DFT results

compound, space group, case, method, remark, result, experiment
monoclinic Au₂Ca₄O, "P2₁/m, no. 11", -, HSE06, -, density of states within about 0.4 eV of the Fermi energy 0.349 states/eV per atom, -
tetragonal MnK₂Cl₄Br₂, "I4/mmm, no. 139", under uniaxial strain of +2.4% in the [001] direction, GW (G0W0 from r²SCAN), -, theoretical electronic band gap 2.82 eV, -
tetragonal PbCuAu₂Te₄, "I4̄2m, no. 121", -, HSE06, -, enthalpy of formation -0.10 eV/atom, -
tetragonal MnIr, "P4/mmm, no. 123", applied [110]–[001] shear of +2.4%, WC, -, magnetic moment 0.00 μ_B/atom, -
trigonal ZrAs₂O₆F₂, "P3̄m1, no. 164", under uniaxial strain of -1.2% in the [0001] direction, r²SCAN+D3(BJ), doubtful: it relaxed to a cell whose proportions differ from the given one's by over 8%, volume per atom 14.4 Å³/atom, -
orthorhombic Lu₂Ba₂Se₅, "Ima2, no. 46", -, PBEsol, -, harmonic mean of the directional hole effective masses 0.391 m_e, -
orthorhombic ordered In₀.₅Ga₀.₅P₀.₅Sb₀.₅, "P222₁, no. 17", same cell size and shape as InAlPSb, optPBE-vdW, -, bulk modulus B 50 GPa, -
TaNbPdTe6, Cm, -, rVV10, -, volume per atom 28.4 Å³/atom, -
tetragonal SnErO, "P4/nmm, no. 129", -, MACE-MPA-0 (machine-learned potential), -, enthalpy of formation -2.32 eV/atom, -
CoFe7, Fm-3m, -, LDA, -, density of states within about 0.2 eV of the Fermi energy 2.216 states/eV per atom; spin polarization near the Fermi level 19.84 %; largest atomic spin magnetic moment 1.819 Bohr magnetons, -
LaCuOS, P4/nmm, -, PET-OMat-S (machine-learned potential), -, volume per atom 17.0 Å³/atom, volume 17.00 Å³/atom (diffraction)
tetragonal Pd₄Se, "P4̄2₁c, no. 114", -, rMS-RPBEl, -, density of states within about 0.4 eV of the Fermi energy 0.515 states/eV per atom, -
cubic Sn₄AgAu, "Fd3̄m, no. 227", -, r2SCAN, -, volumetric mass density 8.498 g/cm³; mean NN distance 2.912 Å; lattice parameter a 13.46 Å, -
In2Ga3As3Sb2, R3m, "+1.5% uniaxial strain along [0001], other dimensions held", PBEsol, -, energy relative to the unstrained structure 1.959 meV per atom; axial stress under uniaxial loading (tensile positive) 1.608 GPa, -
HgWO4, I41/a, -, HSE06, doubtful, harmonic mean of the directional hole effective masses 2.216 m_e, -
cubic SnCuAgY, "F4̄3m, no. 216", -, PBEsol, -, bulk modulus B 93 GPa, -
SnMo2S4Te2, Cm, -, r²SCAN+rVV10, -, density of states within about 0.2 eV of the Fermi energy 0.131 states/eV per atom, -
trigonal ordered TiPtSe₂.₅Te₁.₅, "P3m1, no. 156", -, r²SCAN+D3(BJ), -, density of states within about 0.4 eV of the Fermi energy 0.468 states/eV per atom, -
cubic Ti₂Sc₂O₇, "Fd3̄m, no. 227", pressure: 8 GPa, rigid-ion Morse (force field), -, volume per atom 10.7 Å³/atom, -
Ga2Al2NSb3, P3m1, -, HSE06, -, theoretical electronic band gap 0.00 eV, -
rhombohedral ordered Ga₀.₂₅Al₀.₇₅As, "R3m, no. 160", "(0001) biaxial strain, ε = -2%", WC, -, energy relative to the unstrained structure 9.312 meV per atom; avg. in-plane stress (+ = tension) -3.347 GPa, -
trigonal PdCo₄Ni, "P3m1, no. 156", -, PET-OMat-S (machine-learned potential), -, bulk modulus B 180 GPa, -
orthorhombic indium(II) sulfide (InS), "Pnnm, no. 58", under uniaxial strain of +1.5% in the [100] direction, PBEsol, doubtful: it relaxed to a cell whose proportions differ from the given one's by over 8%, theoretical electronic band gap 0.87 eV, "unstrained InS (β, orthorhombic, Pnnm): band gap 2.07 eV (indirect)"
hexagonal barium aluminum oxide (BaAl₂O₄), "P6₃22, no. 182", "(0001) biaxial strain, ε = +1.2%", HSE06, -, lattice strain perpendicular to the (0001) planes -0.490 %, -